DFT results

ReSSe in R3m, fixed WSSe cell by r²SCAN+rVV10 => density of states within about 0.2 eV of the Fermi level 0.881 states/eV per atom, mean Fermi velocity 2.681 10⁵ m/s
ordered AlTe0.5Se0.5 in P4/mmm, fixed In2TeSe cell by r2SCAN (remark: doubtful) => density of states within about 0.2 eV of the Fermi level 0.503 states/eV per atom, mean Fermi velocity 6.824 10⁵ m/s
intermetallic CoAgRu in Imm2, fixed CoAgCu cell by PBEsol => density of states within about 0.2 eV of the Fermi level 1.206 states/eV per atom, mean Fermi velocity 2.338 10⁵ m/s, spin polarisation near the Fermi level 23.77 %, largest spin moment on one atom 0.970 μB
FeCoTe2 (iron cobalt telluride) in Imm2, +2.4% isotropic strain within the (001) plane by PBEsol => density of states within about 0.2 eV of the Fermi level 0.945 states/eV per atom, spin polarisation near the Fermi level -8.29 %, largest spin moment on one atom 1.738 μB, energy relative to the unstrained cell 11.86 meV/atom, mean in-plane stress, positive in tension 4.374 GPa
HfZr4C2N3 in Cm, -2.4% biaxial strain in the (001) plane by r2SCAN => density of states within about 0.2 eV of the Fermi level 0.231 states/eV per atom
Zr2TaTiSe8 (zirconium tantalum titanium selenide), 2D form by PBE (remark: doubtful) => density of states within about 0.2 eV of the Fermi level 0.358 states/eV per atom
ordered RbBa1.5Sr1.5 in R3m by PBE+SOC => density of states within about 0.2 eV of the Fermi level 1.450 states/eV per atom
Ca2Hg3Ge (calcium mercury germanide) in R-3m, +3% uniaxial deformation along [11-20] by PBEsol => density of states within about 0.2 eV of the Fermi level 0.479 states/eV per atom, energy relative to the unstrained cell 3.420 meV/atom, uniaxial stress, positive in tension 1.437 GPa
rock salt YSe, -1% isotropic strain within the (001) plane by PBE => density of states within about 0.2 eV of the Fermi level 0.509 states/eV per atom, mean Fermi velocity 8.218 10⁵ m/s, energy relative to the unstrained cell 3.225 meV/atom, mean in-plane stress, positive in tension -2.187 GPa
δ-HfH2 by WC => density of states within about 0.2 eV of the Fermi level 0.416 states/eV per atom, mean Fermi velocity 2.804 10⁵ m/s
intermetallic RuIr2Co in C2/m, +0.8% isotropic strain within the (001) plane by PBE => density of states within about 0.2 eV of the Fermi level 1.167 states/eV per atom, mean Fermi velocity 4.130 10⁵ m/s, spin polarisation near the Fermi level -10.65 %, largest spin moment on one atom 1.316 μB, energy relative to the unstrained cell 3.049 meV/atom, mean in-plane stress, positive in tension 4.524 GPa
Ge3Sn in P-4m2, +1.2% uniaxial strain along [110] by LDA => density of states within about 0.2 eV of the Fermi level 0.038 states/eV per atom, energy relative to the unstrained cell 0.913 meV/atom, uniaxial stress, positive in tension 0.990 GPa
intermetallic Cu2Ag5In3 in Pm, ε_biax = +3% in the (001) plane, all other strains zero by LDA => density of states within about 0.2 eV of the Fermi level 0.338 states/eV per atom
NbPtS4 (niobium platinum sulfide), 2D form, in-plane εxx = εyy = +1.2% by PBE (remark: doubtful: the average over energy may be far from the value at the Fermi level itself, and can even change the other way) => density of states within about 0.2 eV of the Fermi level 0.595 states/eV per atom
VHfSe2Te2, 2D form, fixed HfTaSe2Te2 cell by rVV10 => density of states within about 0.2 eV of the Fermi level 0.474 states/eV per atom, spin polarisation near the Fermi level 65.38 %, largest spin moment on one atom 1.363 μB
rock salt TiN by PBE => density of states within about 0.2 eV of the Fermi level 0.426 states/eV per atom, mean Fermi velocity 7.008 10⁵ m/s, shear modulus (Hill average) 186.4 GPa, Young's modulus (Hill average) 457.4 GPa, elastic constant C11 582.9 GPa, elastic constant C12 127.7 GPa [experiment: shear modulus = 173 GPa (Brillouin scattering), Young's modulus = 343 GPa, C11 = 625 GPa (cubic), C12 = 165 GPa (cubic)]
ordered NbAs0.25P0.75 in C2, +2.4% uniaxial deformation along [010] by PBEsol (remark: doubtful) => density of states within about 0.2 eV of the Fermi level 0.150 states/eV per atom
intermetallic Pt3Ni3Sn2 in P-4m2 by vdW-DF-C09 (remark: doubtful) => density of states within about 0.2 eV of the Fermi level 0.402 states/eV per atom
intermetallic CuFe in P-6m2, -3% isotropic strain within the (10-10) plane by PBEsol => density of states within about 0.2 eV of the Fermi level 0.759 states/eV per atom, mean Fermi velocity 3.834 10⁵ m/s, spin polarisation near the Fermi level -30.62 %, largest spin moment on one atom 2.233 μB, energy relative to the unstrained cell 15.82 meV/atom, mean in-plane stress, positive in tension -8.674 GPa [experiment: unstrained Fe0.5Cu0.5 (alloy, Fm-3m): ordered moment = 2.35 μB (for Fe, low-temperature saturation magnetization)]
SrSbO3 in Pm-3m by PBE => density of states within about 0.2 eV of the Fermi level 0.144 states/eV per atom
CeRu2Si2 in I4/mmm, -1.5% biaxial strain in the (001) plane, other dimensions held by RPBE => density of states within about 0.2 eV of the Fermi level 1.101 states/eV per atom
intermetallic AgInBi2 in Immm, ε_biax = +2% in the (001) plane, all other strains zero by MS2 => density of states within about 0.2 eV of the Fermi level 0.512 states/eV per atom, mean Fermi velocity 8.310 10⁵ m/s
NiAs-type AlAs by r2SCAN => density of states within about 0.2 eV of the Fermi level 0.155 states/eV per atom, mean Fermi velocity 7.037 10⁵ m/s
intermetallic LuAu2In in Fm-3m, ε_biax = +3% in the (001) plane, all other strains zero by r2SCAN => density of states within about 0.2 eV of the Fermi level 0.404 states/eV per atom, mean Fermi velocity 9.289 10⁵ m/s, energy relative to the unstrained cell 21.87 meV/atom, mean in-plane stress, positive in tension 5.699 GPa
intermetallic TiCo in P-6m2 by PBE => density of states within about 0.2 eV of the Fermi level 1.329 states/eV per atom, mean Fermi velocity 2.265 10⁵ m/s
PdNiGe2 (palladium nickel germanide) in P2_1/m, +0.5% isotropic strain within the (001) plane by PBE => density of states within about 0.2 eV of the Fermi level 0.364 states/eV per atom, energy relative to the unstrained cell 0.335 meV/atom, mean in-plane stress, positive in tension 0.819 GPa
PbTaCSn in R3m by rev-vdW-DF2 => density of states within about 0.2 eV of the Fermi level 0.603 states/eV per atom
Co3In2Te2 (cobalt indium telluride) in R-3m by r2SCAN => density of states within about 0.2 eV of the Fermi level 0.423 states/eV per atom, spin polarisation near the Fermi level -30.34 %, largest spin moment on one atom 1.413 μB
Cu6RuPdN2 (copper ruthenium palladium nitride) in P4/mmm by PBEsol => density of states within about 0.2 eV of the Fermi level 0.504 states/eV per atom, spin polarisation near the Fermi level -64.34 %, largest spin moment on one atom 1.309 μB
VTi3C2N2 in R3m by optB86b-vdW => density of states within about 0.2 eV of the Fermi level 0.433 states/eV per atom
MoHfSe3Te in P3m1 by PBE => density of states within about 0.2 eV of the Fermi level 0.394 states/eV per atom
IrPtGeSi in Pmn2_1 by LDA => density of states within about 0.2 eV of the Fermi level 0.150 states/eV per atom